Simulation summary

With HSE06, we obtain for the random-alloy phase of Sc₀.₇₅Ga₀.₂₅TaO₄ (space group P2/c) an energy gap Eg from the VBM to the CB valley at k ≈ (0.12, 0, 0.36) of 5.64 eV, an energy gap Eg from the VBM to the CB valley at k ≈ (0.36, 0, −0.39) of 5.92 eV, an energy gap Eg from the VBM to the CB valley at k ≈ (0.29, 0.49, 0.35) of 5.93 eV, an energy gap Eg from the VBM to the CB valley at k ≈ (0.05, 0.5, 0.34) of 5.95 eV, an energy gap Eg from the VBM to the CB valley at k ≈ (0.3, 0, 0.18) of 6.05 eV and a bandgap to the lowest conduction state at the zone-edge wave vector (0, 0.5, 0) of 6.09 eV. Calculations on migration of the N_O–V_O pair in MgO (space group Fm-3m) (rock-salt, q = -1) with HSE06 yield a 3D migration barrier of 5.25 eV and a peak energy of the highest guest-atom jump of 5.25 eV. With r2SCAN, we obtain for a Mg_Al-Zn_Al pair in alpha-Al₂O₃ a (+1/0) defect level above the top of the valence band of -0.09 eV, a (0/-1) defect level above the top of the valence band of 0.57 eV and a (-1/-2) defect level above the top of the valence band of 1.31 eV. With r2SCAN+rVV10 with HSE06 band edges, we obtain for S vacancy in alpha-SnS (space group Pnma) (remark: further charges may be stable) a zero-phonon line (ZPL) for electron capture at q = +2 of 0.70 eV, a relaxation energy for electron capture in charge state +2 of 0.60 eV, a mean phonon energy of the q → q − 1 electron-capture transition with q = +2 of 10 meV, a Huang–Rhys factor S (lower bound, electron capture, q = +2) of 62.2 and a classical barrier for electron capture by multiphonon emission at a center of charge +2 of 0.00 eV. With r2SCAN+U, we obtain for A-site-ordered perovskite CaCu₃Mn₄O₁₂ a cell volume per atom of 9 Å3/atom. In the lab, it shows a volume of 9.49 Å³/atom (diffraction). Calculations on a F_O center in orthorhombic LaInO₃ (growth environment most conducive to this defect, lattice site 4c (0.46, 0.25, 0.61)) with r2SCAN with HSE06 band edges yield a formation energy for EF in the middle of the band gap of 0.03 eV. Calculations on Mn on Zn's site in Ag2ZnGeSe4 (space group I-4) with r2SCAN with HSE06 band edges (remark: further charges may be stable; Its formation energy is below zero at every Fermi level, so either the crystal takes up this defect in bulk, or a competing phase that would limit it isn't listed) yield a no. of unpaired electrons for defect charge 0 of 5. Calculations on a Hᵢ center in hexagonal CrSi₂ (in the growth limit that most favours this defect) with r2SCAN with HSE06 band edges yield a formation energy for EF in the middle of the band gap of 2.46 eV.